Calculated properties

We ran mBJ on Ni2GeO4 in Fd-3m (spins alternating (001) planes) and found that its computed energy band gap is 3.27 eV. We ran r2SCAN+D3(BJ) on TaPtS4 in P2/m, no. 10 (at p = 1.5 GPa) and found that its computed energy band gap is 0.00 eV. We ran PBE on rhombohedral perovskite KNbO3 and found that its computed energy band gap is 2.59 eV. We ran r2SCAN on SrCo2 in Fd-3m and found that its computed energy band gap is 0.00 eV. In the lab, unstrained Si (α) shows a band gap of 1.1 eV. We ran PBE0@PBE on Si in C2/m (+1.2% uniaxial strain along [100]) and found that its computed energy band gap is 1.43 eV. We ran SCAN on In2AlSb3 in I-4m2 and found that its computed energy band gap is 0.33 eV. When Pb2InNbO6 in Amm2, no. 38 (+2% equibiaxial strain in (100)) is calculated with HSE06, the computed energy band gap is 3.80 eV. We ran GLLB-SC on ordered Ga0.5Al0.5N in P3m1, no. 156 ((0001)-plane biaxial strain: +2.25%, cell clamped out of plane) and found that its computed energy band gap is 3.87 eV. We ran GW (G0W0 from PBE) on MoSTe in P63mc, no. 186 and found that its computed energy band gap is 0.65 eV. When ordered Ba0.5Sr0.5ZrO3 in P4/mmm, no. 123 (strained +1.8% in shear between [100] and [001]) is calculated with HSE06@PBE, the computed energy band gap is 5.01 eV. When La2ScAlO6 in R-3, no. 148 (+0.8% equibiaxial strain in (0001)) is calculated with HSEsol, the computed energy band gap is 6.17 eV. In experiments on SiO2 (P3221), the band gap is 9.0 eV (quartz, approximate). We ran AM05 on α-quartz SiO2 in P3221, no. 154 and found that its computed energy band gap is 5.59 eV. We ran GW (G0W0 from PBE) on Pb2SnTiO6 in P4mm, no. 99 (starting from the P4mm structure) and found that its computed energy band gap is 3.68 eV. When NaNbS2 in P63/mmc, no. 194 (cell parameters taken from NaNbSe2) is calculated with HSE06@PBE, the computed energy band gap is 0.65 eV. We ran LDA (VWN) on Co2NiCu in I4/mmm, no. 139 and found that its computed energy band gap is 0.00 eV. We ran PBEsol on AlIn3SbAs3 in R3m (remark: doubtful: the gap is so narrow that the bands may be crossed or inverted) and found that its computed energy band gap is 0.05 eV. When CuBiNF in P3m1, no. 156 is calculated with LDA, the computed energy band gap is 0.48 eV. We ran PBEsol on MgZn5O6 in R3, no. 146 (+2% equibiaxial strain in (0001)) and found that its computed energy band gap is 1.10 eV. In experiments on unstrained GaP0.5As0.5 (alloy, F-43m), the band gap is 2.0 eV (300 K). When CuPt-ordered GaP0.5As0.5 (ε = +2% along [11-20], all other strain components zero) is calculated with PBE+D3+SOC, the computed energy band gap is 0.52 eV. When ordered Ga0.5Al0.5Sb in R3m, no. 160 (+1.2% equibiaxial strain in (0001)) is calculated with HSE06@PBE, the computed energy band gap is 0.55 eV. We ran r2SCAN on ordered ZnIn0.5Al1.5O4 in R-3m, no. 166 and found that its computed energy band gap is 3.46 eV. We ran PBE+D3 on Ag2H2PCl in Pm, no. 6 (-1% equibiaxial strain in (100)) and found that its computed energy band gap is 0.84 eV. When SnGe2O6 in C222, no. 21 (at p = 5 GPa) is calculated with HSE06@PBE, the computed energy band gap is 4.43 eV. Experimentally, TeO2 (P41212) has an optical gap of 3.69 eV (from a Tauc plot for an indirect gap, at room temperature, by diffuse reflectance, on a powder). When paratellurite (TeO2) is calculated with PBE0@PBE, the computed energy band gap is 4.57 eV. We ran WC on ordered Zr0.5Ti0.5WSi2 in Pm, no. 6 (-1.5% equibiaxial strain in (001)) and found that its computed energy band gap is 0.00 eV. When Ge3Sb2Se3Te3 in C2/m, no. 12 (+2.4% equibiaxial strain in (001)) is calculated with LDA, the computed energy band gap is 0.00 eV. When Sc2AlGa3P6 in Cm (at 1.5 GPa) is calculated with HSE06, the computed energy band gap is 0.00 eV. We ran r2SCAN+D3(BJ)-ATM on B6N5P in Cm, no. 8 (-1% equibiaxial strain in (010)) and found that its computed energy band gap is 1.74 eV. When OsSnSe in Pmn21, no. 31 (cell parameters taken from OsSnS) is calculated with HSE06@PBE, the computed energy band gap is 1.07 eV. When ZrTaWSi6 in P2 is calculated with r2SCAN, the computed energy band gap is 0.00 eV. We ran r2SCAN on HfW2TiO8 in Cmm2 and found that its computed energy band gap is 0.00 eV. When CsBi in P21/c, no. 14 is calculated with PBE, the computed energy band gap is 0.31 eV.